Crystal & Space group & Case & experiment & Functional & Remark & Result \\
\hline
wurtzite AlN & P63mc & - & band gap = 6.2 eV (2H, direct) & r²SCAN & - & theoretical largest gap near E_F 4.768 eV; theoretical energy of the lowest unoccupied state relative to the highest occupied state 4.768 eV \\
rhombohedral MgB2SnO6 & No. 148 & B-site Si (Si_B), x_Si = 25% & - & r²SCAN & - & theoretical largest gap near E_F 2.577 eV; theoretical energy of the lowest unoccupied state relative to the highest occupied state 0.000 eV \\
rhombohedral Al7GaP8 & No. 160 & - & - & RPBE+D3 & - & theoretical largest gap near E_F 1.602 eV; theoretical energy of the lowest unoccupied state relative to the highest occupied state 1.602 eV \\
orthorhombic AlInAs2 & No. 46 & neutral Al-on-In antisite (Al_In) (site 1 of 2), supercell size: 32 atoms & - & HSE & - & theoretical largest gap near E_F 1.284 eV; theoretical energy of the lowest unoccupied state relative to the highest occupied state 1.284 eV \\
monoclinic AlGaIn4P6 & No. 6 & P-site C (C_P) (next to 2 Ga and 2 In), substituted fraction x = 1/12 & - & GGA-PBE & - & theoretical largest gap near E_F 0.587 eV; theoretical energy of the lowest unoccupied state relative to the highest occupied state 0.000 eV \\
orthorhombic NaH2AlCO5 & No. 74 & neutral C monovacancy (V_C), supercell size: 40 atoms & - & GGA-PBEsol & - & theoretical largest gap near E_F 3.541 eV; theoretical energy of the lowest unoccupied state relative to the highest occupied state 3.541 eV \\
trigonal Ga4Te3Se & No. 156 & neutral Te-on-Se antisite (Te_Se), supercell size: 32 atoms & - & HSE06@PBE & doubtful & theoretical largest gap near E_F 0.816 eV \\
rhombohedral Cr2S3 & R-3 & Br substituting for S, 1 in 18 & undoped Cr2S3 (R-3): band gap = 0.98 eV (powder, UV-Vis absorption) & r²SCAN & - & theoretical largest gap near E_F 0.531 eV; theoretical energy of the lowest unoccupied state relative to the highest occupied state 0.000 eV \\
gallium(III) nitride & - & neutral N monovacancy (V_N), biaxially strained by +2% in the (0001) plane, cell of 36 atoms & undoped GaN (wurtzite, P63mc): band gap = 3.5 eV (300 K) & HSE & - & theoretical largest gap near E_F 2.774 eV; theoretical energy of the lowest unoccupied state relative to the highest occupied state 0.000 eV \\
WZ aluminum arsenide & - & - & AlAs (F-43m): band gap = 2.16 eV (approximate) & r2SCAN0 & - & theoretical largest gap near E_F 3.419 eV; theoretical energy of the lowest unoccupied state relative to the highest occupied state 3.419 eV \\
monoclinic Cu7InO4 & No. 12 & neutral O monovacancy (V_O) (3-fold site), supercell size: 24 atoms & - & PBE0 & doubtful: the k-points may have missed a band edge, or a crossing of bands & theoretical largest gap near E_F 1.499 eV; theoretical energy of the lowest unoccupied state relative to the highest occupied state 1.499 eV \\
monoclinic lithium hafnate & No. 12 & - & - & LAK & - & theoretical largest gap near E_F 4.917 eV; theoretical energy of the lowest unoccupied state relative to the highest occupied state 4.917 eV \\
willemite-II silicon nitride & - & - & Si3N4 (amorphous): band gap = 5.0 eV (approximate value) & HSE & - & theoretical largest gap near E_F 5.527 eV; theoretical energy of the lowest unoccupied state relative to the highest occupied state 5.527 eV \\
orthorhombic AlGaMgO4 & No. 74 & neutral Ga monovacancy (V_Ga), supercell size: 28 atoms & - & r²SCAN & - & theoretical largest gap near E_F 3.614 eV; theoretical energy of the lowest unoccupied state relative to the highest occupied state 0.000 eV \\
monoclinic GeSi2N4 & No. 9 & N-site O (O_N) (site 4 of 4), substituted fraction x = 1/16 & - & r²SCAN & - & theoretical largest gap near E_F 3.512 eV; theoretical energy of the lowest unoccupied state relative to the highest occupied state 0.000 eV \\
rhombohedral strontium nitride chloride & No. 166 & N-site S (S_N), substituted fraction x = 1/7 & - & rev-vdW-DF2 & - & theoretical largest gap near E_F 1.806 eV; theoretical energy of the lowest unoccupied state relative to the highest occupied state 0.000 eV \\
trigonal W4S7Se & No. 156 & - & - & vdW-DF-cx & - & theoretical largest gap near E_F 0.838 eV; theoretical energy of the lowest unoccupied state relative to the highest occupied state 0.838 eV \\
hexagonal indium monosulfide & No. 187 & +3% biaxial strain in the (0001) plane & unstrained InS (Pnnm): band gap = 1.9 eV (single crystal, 300 K, optical measurements) & PBE+D3(BJ) & - & theoretical largest gap near E_F 0.258 eV; theoretical energy of the lowest unoccupied state relative to the highest occupied state 0.258 eV \\
tetragonal stannic oxide & No. 137 & - & SnO2 (phase not stated): band gap = 3.5 eV (before swift heavy ion irradiation) & r²SCAN & - & theoretical largest gap near E_F 1.701 eV; theoretical energy of the lowest unoccupied state relative to the highest occupied state 1.701 eV \\
monoclinic zinc sulphide & No. 8 & - & ZnS (sphalerite, F-43m): band gap = 3.6 eV & LDA & - & theoretical largest gap near E_F 1.998 eV; theoretical energy of the lowest unoccupied state relative to the highest occupied state 1.998 eV \\
molybdenite (molybdenum disulphide) & No. 194 & - & - & HSEsol & doubtful: the step to a band edge, which was taken from another method's bands, may not hold here & theoretical largest gap near E_F 1.306 eV; theoretical energy of the lowest unoccupied state relative to the highest occupied state 1.306 eV \\
rhombohedral Zn3CdSSe3 & No. 160 & neutral Li at an interstitial site (Li_i), supercell size: 32 atoms & - & r²SCAN & - & theoretical largest gap near E_F 1.915 eV; theoretical energy of the lowest unoccupied state relative to the highest occupied state 0.000 eV \\
tetragonal TiZrSrBaO6 & No. 84 & Zr-site Hf (Hf_Zr), substituted fraction x = 1/4 & - & r²SCAN & doubtful & theoretical largest gap near E_F 2.871 eV; theoretical energy of the lowest unoccupied state relative to the highest occupied state 2.871 eV \\
CoCO3 & R-3c & B substituting for C, 12.5% B & - & r²SCAN & not the ground state & theoretical largest gap near E_F 1.239 eV; theoretical energy of the lowest unoccupied state relative to the highest occupied state 0.000 eV \\
PtSSe & P3m1 & neutral H interstitial, 24-atom cell & - & HSE & - & theoretical largest gap near E_F 0.233 eV; theoretical energy of the lowest unoccupied state relative to the highest occupied state 0.000 eV \\
Ba2SrTi3O9 & Pm & - & - & GGA-PBE & - & theoretical largest gap near E_F 1.997 eV; theoretical energy of the lowest unoccupied state relative to the highest occupied state 1.997 eV \\
hexagonal GaBNP & No. 187 & N-site C (C_N), substituted fraction x = 1/9 & - & HSE06@PBE & - & theoretical largest gap near E_F 0.653 eV; theoretical energy of the lowest unoccupied state relative to the highest occupied state 0.653 eV; M_tot per cell 1.004 Bohr magnetons; maximum spin magnetic moment on a single atom 0.217 Bohr magnetons \\
t-hafnia & - & +3% biaxial strain in the (001) plane & unstrained HfO2 (phase not stated): band gap = 5.8 eV & PBE0@PBE & - & theoretical largest gap near E_F 6.700 eV; theoretical energy of the lowest unoccupied state relative to the highest occupied state 6.700 eV \\
monoclinic SiGe5N8 & No. 6 & - & - & HSEsol & - & theoretical largest gap near E_F 3.881 eV; theoretical energy of the lowest unoccupied state relative to the highest occupied state 3.881 eV \\
laurionite (HPbOCl) & - & - & - & HSE06@PBE & - & theoretical largest gap near E_F 4.332 eV; theoretical energy of the lowest unoccupied state relative to the highest occupied state 4.332 eV \\
TlI & Cmcm & Br substituting for I, 1 in 12 & undoped TlI (Cmcm): band gap = 2.87 eV (single crystal, 2 K, polarised reflectance) & r2SCAN+rVV10 & - & theoretical largest gap near E_F 2.451 eV; theoretical energy of the lowest unoccupied state relative to the highest occupied state 2.451 eV \\
rhombohedral antimony sulfide & No. 166 & - & Sb2S3 (stibnite, Pnma): band gap = 1.72 eV & PBE+D3(BJ) & - & theoretical largest gap near E_F 0.214 eV; theoretical energy of the lowest unoccupied state relative to the highest occupied state 0.214 eV \\